The (11-20) facet of Si3C [P-6m2] (6.8 Å slab) was studied in PBEsol, where its electron affinity equals 4.6 eV.
The (101) surface of Ca4SnP [P4/mmm] (12.3 Å film) was studied in r2SCAN, where its mean distance to the nearest neighbour equals 3.042 Å, its distance between the film's outermost nuclei equals 10.55 Å and its shortest distance between two atoms equals 2.971 Å.
Within v2-sregTM, a (110) film of SnBeSb2 (thickness ≈ 11 Å, indices referred to the ordered cell, P substituted for the outermost Sb) is found to have an electron affinity of 4.7 eV.
Within vdW-DF3-opt2, the (110) facet of Zr8N3O2 [C2/m] (16.5 Å slab) is found to have a density of states within about 0.2 eV of the Fermi level of 0.658 states/eV per atom.
An As dopant on a P site in Ni5CrP [P4/mmm] (1 in every 4 substituted) was studied in r2SCAN, where its density of states within about 0.4 eV of the Fermi level equals 0.762 states/eV per atom, its spin polarisation near the Fermi level equals 59.06 %, its net spin moment of the cell equals 12.67 μB and its largest spin moment on one atom equals 2.834 μB.
A sheet of Sn3MgO4 was studied in PBEsol, where its lattice constant a equals 3.852 Å, its mean distance to the nearest neighbour equals 2.138 Å, its height between the outermost atoms equals 6.982 Å and its mean distance from Mg to its 4 nearest neighbours equals 1.969 Å.
Within PBEsol, Mo6Cr7 [R-3m] is found to have a density of states within about 0.4 eV of the Fermi level of 1.126 states/eV per atom, a shear modulus (Hill average) of 84.13 GPa, a Young's modulus (Hill average) of 229.2 GPa, an elastic constant C11 of 400.7 GPa, an elastic constant C12 of 235.9 GPa and an elastic constant C13 of 195.6 GPa.
A (110) film of CuSr2 (around 8 angstroms thick, outermost copper swapped out for palladium) was studied in r2SCAN, where its density of states within about 0.2 eV of the Fermi level equals 0.567 states/eV per atom.
wurtzite InP was studied in HSE06, where its calculated widest gap near the Fermi level equals 1.424 eV and its calculated gap between filled and empty levels equals 1.424 eV. As measured, InP (P63mc) has a band gap of 1.42 eV (nanostructure, 300 K, photoluminescence).
Ga4CaO7 [C2/c] was studied in LDA (remark: doubtful: it includes the strain energy of another functional's geometry), where its energy of formation equals -2.4 eV/atom.
Within EV93, Sn substituting for P in Ag5PO4Se [P4/nmm] (1 in 4) is found to have a calculated widest gap near the Fermi level of 0.528 eV and a calculated gap between filled and empty levels of 0.000 eV.
Within r2SCAN, a neutral Rh vacancy (5-fold site) in SrRh2Sn2 [P4/nmm] (30-atom cell) is found to have a density of states within about 0.4 eV of the Fermi level of 0.532 states/eV per atom.